At the RPBE level, Sr₂Mg₁₂Pt₇ in P6̄, no. 174 (compare: mixture) shows a RPBE band gap of 0.00 eV. Experimentally, Sr2MoO4 (I4/mmm) has a band gap of 0 eV (a metal, no gap). At the RPBE level, layered perovskite Sr₂MoO₄ in I4/mmm, no. 139 (compare: elements) shows a RPBE band gap of 0.00 eV. At the RPBE level, Sr₃Ca₂Bi₃ in P6₃/mcm, no. 193 (compare: mixture) shows a RPBE band gap of 0.00 eV. At the RPBE level, Sr₂Ag₂Sn in C2/c, no. 15 (compare: mixture) shows a RPBE band gap of 0.00 eV. According to RPBE, wurtz-stannite Cu₂MgSiSe₄ (compare: mixture) has a RPBE band gap of 0.73 eV. According to RPBE, Th₅OsPt₄ in I4/m, no. 87 (compare: mixture) has a RPBE band gap of 0.00 eV. According to RPBE, Hf5TaN6 in C2/m (compare: mixture) has a RPBE band gap of 0.00 eV. At the RPBE level, TaGe in P2₁3, no. 198 (compare: mixture) shows a RPBE band gap of 0.00 eV.